First-principles data

* CrMn3O8 [C2/m]: GGA-PBE lattice constant a 8.873 Å, cell length b 5.768 Å, c 4.431 Å, mass per unit volume 5.049 g/cc, avg. NN distance rNN 1.892 Å, cell angle beta (conventional cell) 90.02 deg
* Ni₂Pd₂SiGe₃ [Pm, #6], -2% biaxial strain in the (001) plane: GGA-PBE lattice constant a 5.529 Å, cell length b 3.402 Å, c 6.194 Å, mass per unit volume 8.214 g/cc, avg. NN distance rNN 2.387 Å, smallest first-neighbour distance of nickel 2.276 Å
* FeIrP [Amm2], -1% biaxial strain in the (001) plane: GGA-PBE lattice constant a 3.630 Å, cell length b 10.41 Å, c 6.062 Å, mass per unit volume 12.13 g/cc, avg. NN distance rNN 2.256 Å, smallest first-neighbour distance of iridium 2.261 Å
* In₈CoGd₂ [P4/mmm, #123]: PBE+U lattice constant a 4.626 Å, c 12.27 Å
* lutetium fluoride [P3̄m1, #164]: GGA-PBE lattice constant a 3.873 Å, mass per unit volume 6.975 g/cc, avg. NN distance rNN 2.204 Å, longest F–X distance (X = first-shell neighbor) 2.413 Å; vs experiment: LuF3 (Pnma): density = 8.33 g/cm³
* Li2MnCoAs2 [P-4m2], -1.2% biaxial strain in the (001) plane: GGA-PBE (remark: doubtful) lattice constant a 3.771 Å, c 6.314 Å, mass per unit volume 5.135 g/cc, avg. NN distance rNN 2.504 Å, smallest first-neighbour distance of cobalt 2.409 Å, longest Co–X distance (X = first-shell neighbor) 2.838 Å
* HgMn₂Te₃ [I4̄m2, #119], no spin: GGA-PBEsol lattice constant a 4.112 Å, mass per unit volume 7.258 g/cc, avg. NN distance rNN 2.519 Å
* chalcopyrite lithium indium telluride: GGA-PBE lattice constant a 6.525 Å, c 12.80 Å, mass per unit volume 4.593 g/cc, avg. NN distance rNN 2.793 Å; vs experiment: a = 6.398, c = 12.46 Å (chalcopyrite), density = 4.87 g/cm³ (tetragonal)
* Co₃Fe [Cmmm, #65], +1.2% biaxial strain in the (001) plane: GGA-PBEsol lattice constant a 4.998 Å, cell length b 7.035 Å, c 2.457 Å, mass per unit volume 8.942 g/cc, avg. NN distance rNN 2.457 Å, smallest first-neighbour distance of cobalt 2.457 Å
* Hg-1223 (Cu₃Ca₂Ba₂HgO₈), -0.5% biaxial strain in the (001) plane: GGA-PBE lattice constant a 3.883 Å, c 16.32 Å, mass per unit volume 5.899 g/cc, avg. NN distance rNN 2.127 Å, smallest first-neighbour distance of mercury 2.011 Å, longest Hg–X distance (X = first-shell neighbor) 2.011 Å; vs experiment: unstrained Cu3Ca2Ba2HgO8 (HBCCO-1223, P4/mmm): a = 3.85, c = 15.816 Å (298 K, partly Tl-substituted, excess oxygen, neutron diffraction)
* Si4CSn3 [Pm], at 2 GPa: r²SCAN lattice constant a 5.604 Å, cell length b 3.836 Å, c 7.981 Å, mass per unit volume 4.651 g/cc, avg. NN distance rNN 2.224 Å, smallest first-neighbour distance of silicon 1.895 Å
* Fe₅Mn₅Si₆ [Amm2, #38]: GGA-PBE lattice constant a 4.692 Å, cell length b 11.70 Å, c 6.912 Å
* CaWO4 [I41/a], -3% biaxial strain in the (001) plane: GGA-PBE lattice constant a 5.155 Å, c 11.82 Å, mass per unit volume 6.090 g/cc, avg. NN distance rNN 1.905 Å, smallest first-neighbour distance of calcium 2.412 Å, longest Ca–X distance (X = first-shell neighbor) 2.492 Å; vs experiment: unstrained CaWO4 (scheelite, I41/a): a = 5.25, c = 11.4 Å, density = 6.12 g/cm³ (X-ray density)
* Ni₃PdCo₂Fe₂ [Pmm2, #25], +2% biaxial strain in the (001) plane: GGA-PBEsol lattice constant a 3.631 Å, cell length b 3.640 Å, c 6.877 Å, mass per unit volume 9.357 g/cc, avg. NN distance rNN 2.466 Å, smallest first-neighbour distance of palladium 2.539 Å
* FeCrZn₂O₅ [P6₃/mmc, #194]: PBE+U lattice constant a 3.265 Å, c 22.65 Å
* orthorhombic La-123, +3% biaxial strain in the (001) plane: r²SCAN lattice constant a 3.997 Å, cell length b 4.044 Å, c 11.50 Å, mass per unit volume 6.400 g/cc, avg. NN distance rNN 2.147 Å, smallest first-neighbour distance of barium 2.851 Å; vs experiment: Ba2LaCu3O7 (Pmmm): a = 3.897, b = 3.934, c = 11.791 Å (X-ray powder diffraction, on the paper's own axes)
* NbZrHf₂S₈ [P3̄m1, #164]: PBE+D3(BJ) lattice constant a 3.541 Å, c 22.93 Å, mass per unit volume 5.321 g/cc, avg. NN distance rNN 2.524 Å, smallest first-neighbour distance of zirconium 2.538 Å, longest Zr–X distance (X = first-shell neighbor) 2.538 Å
* ordered Hf₀.₂Zr₀.₈O₂ [R3̄m, #166], at 3 GPa: GGA-PBE lattice constant a 3.598 Å, c 44.07 Å, mass per unit volume 7.093 g/cc, avg. NN distance rNN 2.198 Å, smallest first-neighbour distance of hafnium 2.177 Å, longest Hf–X distance (X = first-shell neighbor) 2.197 Å
* Ti₃GeO₈ [Cm, #8], -1.5% biaxial strain in the (100) plane: GGA-PBEsol lattice constant a 10.51 Å, cell length b 3.688 Å, c 7.357 Å, mass per unit volume 4.287 g/cc, avg. NN distance rNN 1.892 Å, smallest first-neighbour distance of titanium 1.893 Å
* ordered MoSe₁.₅Te₀.₅ [Imm2, #44], +0.75% biaxial strain in the (010) plane: PBE+D3(BJ) lattice constant a 3.358 Å, cell length b 26.00 Å, c 5.805 Å, mass per unit volume 7.293 g/cc, avg. NN distance rNN 2.564 Å, smallest first-neighbour distance of selenium 2.525 Å
* TiHfN [Cmmm, #65]: GGA-PBEsol lattice constant a 6.951 Å, cell length b 7.489 Å, c 3.121 Å, mass per unit volume 9.827 g/cc, avg. NN distance rNN 2.119 Å, smallest first-neighbour distance of hafnium 2.184 Å
* Sc₂YN₃ [P3̄m1, #164], -1.6% biaxial strain in the (0001) plane: GGA-PBE lattice constant a 3.238 Å, c 8.111 Å, mass per unit volume 4.981 g/cc, avg. NN distance rNN 2.291 Å, smallest first-neighbour distance of nitrogen 2.274 Å, longest N–X distance (X = first-shell neighbor) 2.372 Å
* Ni3Cu5 [P2/m]: GGA-PBE lattice constant a 4.385 Å, cell length b 2.524 Å, c 8.393 Å, mass per unit volume 8.961 g/cc, avg. NN distance rNN 2.514 Å, cell angle beta (conventional cell) 100.0 deg
* InGaPSb [Pmm2, #25]: GGA-PBE lattice constant a 4.253 Å, cell length b 4.316 Å, c 6.124 Å, mass per unit volume 4.982 g/cc, avg. NN distance rNN 2.559 Å, smallest first-neighbour distance of gallium 2.485 Å